Calculations on Cs2W3O9(TeO3) in P6_3 with B3LYP yield a lattice parameter a of 7.392 angstrom and a cell length c of 13.063 angstrom. In the lab, Cs2W3O9(TeO3) (P63) shows a = 7.328, c = 12.408 Å (296 K, diffraction).

With BEEF-vdW, Reuss's bound, as under hydrostatic pressure, we obtain for manganese bismuth telluride in R-3m an incompressibility of 15 GPa.

Calculations on Heusler Pd2TiSn in Fm-3m with optB86b-vdW yield a magnetic moment of 0.00 μB/atom.

Calculations on YNiSi3 in Cmmm with r²SCAN+D4 yield a cell volume per atom of 16.1 Å^3/atom. In the lab, YNiSi3 (Amm2) shows a volume of 16.59 Å³/atom (diffraction).